Zn2ScPd2 (C2/m), on the lattice of Mg2ScPd2
functional: DFT-HSE06
density of states within about 0.2 eV of the Fermi energy: 0.344 states/eV per atom

CoPt3 (Pm-3m), +1.5% biaxial strain in the (001) plane
functional: r2SCAN+rVV10
remark: doubtful: the run may have ended in a false, metastable or unconverged electronic or spin state
density of states within about 0.2 eV of the Fermi energy: 1.389 states/eV per atom
avg. Fermi velocity v_F: 3.014 10⁵ m/s
spin polarization near the Fermi level: -54.91 %
highest spin magnetic moment among all atomic sites: 2.261 Bohr magnetons
lab value: unstrained CoPt3 (Pm-3m): ordered moment = 1.64 μB (for Co, polarized neutron diffraction)

half-Heusler MgCuSb (F-43m)
functional: DFT-HSE06
density of states within about 0.2 eV of the Fermi energy: 0.087 states/eV per atom

Ta4NiCo (I422), +1.5% uniaxial strain along [001]
functional: DFT-r2SCAN
density of states within about 0.2 eV of the Fermi energy: 0.900 states/eV per atom

NbPdGe (P6_3/mmc)
functional: rSCAN
density of states within about 0.2 eV of the Fermi energy: 0.553 states/eV per atom

In2Au2Sn (P-3m1)
functional: HISS+SOC
remark: doubtful
density of states within about 0.2 eV of the Fermi energy: 0.322 states/eV per atom

Ir3InAl2 (P4/mmm)
functional: optB88-vdW
density of states within about 0.2 eV of the Fermi energy: 0.301 states/eV per atom

LaScAl2 (Fm-3m), on the lattice of LaScZn2
functional: DFT (LDA)
density of states within about 0.2 eV of the Fermi energy: 0.356 states/eV per atom
avg. Fermi velocity v_F: 4.168 10⁵ m/s

TaMoRu3Ir3 (P-6m2)
functional: DFT-PBEsol
density of states within about 0.2 eV of the Fermi energy: 0.782 states/eV per atom
VRH shear modulus G: 195.3 GPa
VRH Young's modulus: 492.0 GPa
elastic stiffness constant C11: 599.7 GPa
elastic stiffness constant C12: 212.3 GPa
elastic stiffness constant C13: 197.1 GPa

Ru2Co2PtNi (P4/mmm)
functional: DFT (LDA)
density of states within about 0.2 eV of the Fermi energy: 1.766 states/eV per atom
spin polarization near the Fermi level: -34.42 %
highest spin magnetic moment among all atomic sites: 1.384 Bohr magnetons

SnGe (P3m1)
functional: LAK
density of states within about 0.2 eV of the Fermi energy: 0.115 states/eV per atom

ZrIrNiSi2 (I-4m2), on the lattice of ZrCoNiSi2
functional: HISS
density of states within about 0.2 eV of the Fermi energy: 0.394 states/eV per atom

Cu3Rh2Pt (P3m1)
functional: MS2
density of states within about 0.2 eV of the Fermi energy: 1.113 states/eV per atom

Ba4ZnAl (P4/mmm)
functional: DFT (LDA)
remark: doubtful
density of states within about 0.2 eV of the Fermi energy: 0.869 states/eV per atom

MgSn5 (P-62m)
functional: DFT-HSE06
density of states within about 0.2 eV of the Fermi energy: 0.502 states/eV per atom

WAs2 (C2/m), -0.5% biaxial strain in the (001) plane
functional: DFT-HSE06
density of states within about 0.2 eV of the Fermi energy: 0.206 states/eV per atom
ΔE vs. the undeformed cell: 0.805 meV per atom
average in-plane stress (σ_xx + σ_yy)/2 (tensile > 0): -1.725 GPa